With SevenNet-0 (machine-learned potential), we obtain for Ti3MoCu2 (space group P4/mmm) an isotropic shear modulus μ (Hill approximation) of 15.64 GPa, a Young's modulus (Voigt–Reuss–Hill average) of 45.01 GPa, a C11 of 160.7 GPa, a C12 of 114.2 GPa, a C13 of 107.7 GPa and a C33 of 136.3 GPa.
Calculations on a sheet of In3Se4 (space group R-3m) (2 layers) with r2SCAN+D3(BJ)-ATM+SOC (remark: doubtful) yield a work function φ of 5.1 eV.
Calculations on a substitutional bismuth impurity at the molybdenum site (BiMo) in MoAl5 (space group R-3c) (sublattice concentration 1/8) with rev-vdW-DF2 (remark: doubtful: it includes the strain energy of another functional's geometry) yield a substitution energy E_sub of 5.0 eV.
Calculations on Pt6Te7I (space group Cm) (dopants on nearby sites) with DFT-r2SCAN yield a shortest I···I pair distance d_min of 3.744 Å.
With DFT-r2SCAN, we obtain for a substitutional aluminum impurity at the lead site (AlPb) in Pb2CdS2Se (space group I4/mmm) (sublattice concentration 1/10) a substitution energy E_sub of 0.0 eV.
Calculations on a substitutional indium impurity at the tin site (InSn) (6-fold site) in SrSn2Te3 (space group Pmc21) (sublattice concentration 1/8) with DFT-HSE06 (remark: doubtful: it includes the strain energy of another functional's geometry) yield a substitution energy E_sub of 0.1 eV.
With MACE-MPA-0 (machine-learned potential), we obtain for Mn4Co8ZnIn3 (space group Pm-3m) an E_form of 0.0 eV/atom.
Calculations on a neutral Te-on-Hf antisite in Hf2NbTe2 (space group I4/mmm) (25-atom cell, from the pure elements) with PET-OMat-S (machine-learned potential) (remark: doubtful: it includes the strain energy of another functional's geometry) yield a formation energy E_f of 1.1 eV.
Calculations on a freestanding sheet of MoReS3Te (space group Pmn21) (layer count 4) with rVV10 (remark: doubtful: the differences between the cells may be largely numerical noise or rounding) yield a density of states N(E) averaged over approximately E_F ± 0.2 eV of 0.647 states/eV per atom.
With DFT-r2SCAN, we obtain for the orthorhombic-I HfO2 (010) surface (space group Pbca) (5.0 Å slab) a calculated minimum vertical band gap of 4.457 eV. As measured, bulk HfO2 (monoclinic, P21/c) has a smallest direct gap of 5.61 eV (powder, 300 K, diffuse reflectance).
With r2SCAN+SOC, we obtain for the (010) surface of PtSbSe (space group Pmn21) (20.7 Å film) a density of states N(E) averaged over approximately E_F ± 0.2 eV of 0.483 states/eV per atom.
With SOGGA, we obtain for rocksalt NiO (remark: not the ground state; doubtful: the moment doesn't fit the electron count, so bands are partly filled on this k-mesh) a max. atomic spin moment m_s of 1.275 μ_B. As measured, it has an ordered moment of 1.93 μB (for Ni).
Calculations on CaSb2O4 (space group C2/m) with r2SCAN+D3(BJ) yield a lattice constant a of 19.00 Å, a unit-cell parameter b of 4.082 Å and a c-axis length of 5.962 Å.
Calculations on the Mg3Pd2In (110) surface (space group P4/mmm) (6.6 Å slab) with HISS (remark: doubtful) yield a work function φ of 4.0 eV.
With rev-vdW-DF2, we obtain for Ba2N2At (space group C2/c) a density of states N(E) averaged over approximately E_F ± 0.2 eV of 0.446 states/eV per atom.
With r2SCAN+D3(BJ)-ATM, we obtain for a substitutional iridium impurity at the vanadium site (Ir_V) in MgVO3 (space group Cmcm) (sublattice concentration 1/6) a net magnetic moment of the simulation cell (spin only) of 4 μ_B and a max. atomic spin moment m_s of 0.782 μ_B.